orthorhombic FeCoNi2(110) (Pmmm, No. 47) (4.0-Å-thick slab) was studied in GGA-PBEsol, where its workfunction equals 5.2 eV.

Ti2PBr (P-6m2) was studied in GGA-PBE, where its volume equals 17 Å^3/atom.

YAlO3 (R-3c) was studied in GGA-PBE, where its volume equals 10 Å^3/atom. Experimentally, YAlO3 (P63/mmc) has a volume of 12.34 Å³/atom (diffraction).

Within GGA-PBE, NaKCl2 (P4/mmm) is found to have a calculated largest spacing between adjacent energy levels near the Fermi level of 4.656 eV and a calculated HOMO-LUMO gap of 4.656 eV.

rhombohedral NiAl(11-20) (R-3m, No. 166) (5.5-Å-thick slab) was studied in GGA-PBE, where its surface energy γ equals 1.6 J m⁻².

A two-dimensional crystal of trigonal Cd2In2O5 (P-3m1, No. 164) (2 monolayers) was studied in PBE+D3(BJ), where its mean nearest-neighbor separation equals 2.243 Å and its thickness t measured between outermost atomic centres equals 22.59 Å.

Within r²SCAN, trigonal CuNiSeS (P3m1, No. 156) is found to have a DOS within ~0.4 eV of EF of 0.517 states/eV per atom and an energy of mixing ΔE_mix (reference states: CuNiS2 and CuNiSe2, both in space group P3m1) of 8.675 meV per atom.

quartz-type GeO2 was studied in HSE, where its calculated minimum direct energy gap equals 5.141 eV. Measurements on it find a band gap of 6.6 eV (hexagonal, quartz type).

orthorhombic ordered NiGe0.5Si0.5(010) (Pmn21, No. 31) (5.4-Å-thick slab) was studied in LDA, where its DOS within ~0.2 eV of EF equals 0.797 states/eV per atom.

rhombohedral ordered Sc0.5Al0.5N(11-20) (R3m, No. 160) (4.8-Å-thick slab) was studied in vdW-DF-cx, where its electron affinity (EA) equals 2.5 eV.

Within GGA-PBEsol, a (001) slab of iridarsenite (IrAs2) (P21/c, No. 14) (5.7-Å-thick slab) is found to have a surface energy γ of 1.3 J m⁻².

A neutral Ge vacancy (6-fold site) in gamma-Ge3N4 (Fd-3m) (28-atom cell, N-rich) was studied in LDA (remark: doubtful: it includes the strain energy of another functional's geometry), where its formation energy equals 7.5 eV.

A (010)-oriented film of GaAl2N3 (~14 Å thick ({110} of the parent cubic lattice)) was studied in GGA-PBE, where its ionisation energy equals 5.6 eV.

Within rev-vdW-DF2, Sn3Si (I-42d) is found to have a calculated energy gap of 0.0 eV.

A two-dimensional crystal of trigonal WSTe (P-3m1, No. 164) (5 monolayers) was studied in PBE+D3(BJ), where its mean nearest-neighbor separation equals 2.523 Å, its thickness t measured between outermost atomic centres equals 29.41 Å and its average spacing between neighboring layers equals 6.501 Å.

orthorhombic FeAlF5 (Immm, No. 71) was studied in LDA, where its volume equals 11 Å^3/atom. When FeAlF5 (Immm) is measured, the volume is 11.71 Å³/atom (diffraction).

Within GGA-PBEsol, the point defect N(O) (site 1 of 6) in rhombohedral Mg3Al2O6 (R3m, No. 160) (5.56% N-doped) is found to have a net spin magnetisation per cell of 1 μB and a maximum local spin moment of 0.495 μB.

Within PBE+D3(BJ), the point defect P(S) in trigonal SnPtSSe3 (P3m1, No. 156) (site fraction 1/4) is found to have a substitution energy of 1.1 eV.

A neutral In interstitial in In2PAs (R3m) (32-atom cell, from the pure elements) was studied in GGA-PBEsol (remark: doubtful), where its formation energy equals 2.7 eV.

Within GGA-PBE, orthorhombic CaCdF4 (Pmmn, No. 59) is found to have a bulk elastic modulus of 86 GPa.

The (11-20) surface of Cd2SeTe (P3m1) (9.1 Å film) was studied in GGA-PBE, where its calculated energy gap equals 1.5 eV.

A neutral Fe vacancy in NbFeB (P31m) (27-atom cell, from the pure elements) was studied in GGA-PBEsol, where its formation energy equals 2.5 eV.

Within LDA (VWN), tetragonal Ti2NbN3(001) (I4/mmm, No. 139) (6.4-Å-thick slab) is found to have a DOS within ~0.2 eV of EF of 0.366 states/eV per atom.

Within GGA-PBEsol, orthorhombic CuSn4(110) (Ccce, No. 68) (5.6-Å-thick slab) is found to have a DOS within ~0.2 eV of EF of 0.420 states/eV per atom.

Within AM05, the neutral point defect v(Si) in rutile-type SiO2 (24-atom supercell) (remark: doubtful: the moment doesn't fit the electron count, so bands are partly filled on this k-mesh) is found to have a net spin magnetisation per cell of 3.038 μB and a maximum local spin moment of 0.508 μB.

orthorhombic GaB2As3(110) (Cmc21, No. 36) (10.7-Å-thick slab) was studied in PET-MAD-S 1.6 (machine-learned potential), where its surface energy γ equals 0.9 J m⁻².

The (100) surface of InAl2P3 (Cmc21) (17.9 Å film) was studied in PBE+D3(BJ), where its ionisation energy equals 5.6 eV.

Within GGA-PBEsol, rhombohedral FeCoSi4(11-20) (R-3m, No. 166) (7.6-Å-thick slab) (remark: doubtful) is found to have a DOS within ~0.2 eV of EF of 0.646 states/eV per atom.

The neutral point defect Sn(Pb) in a sheet of PbSi3C3Sn (supercell size: 32 atoms, reference: pure elements) was studied in r²SCAN (remark: doubtful: it includes the strain energy of another functional's geometry), where its formation energy equals -0.1 eV.

Within r²SCAN, a (110)-oriented film of Mg2Pb (~10 Å thick) is found to have an ionisation energy of 3.7 eV.

Within GGA-PBEsol, monoclinic GaAlNP(010) (Cm, No. 8) (7.0-Å-thick slab) is found to have a surface energy γ of 0.8 J m⁻².

Within PBE+D3(BJ), SbGaSe2Te (R3m) is found to have a Fermi-level density of states of 0.146 states/eV per atom.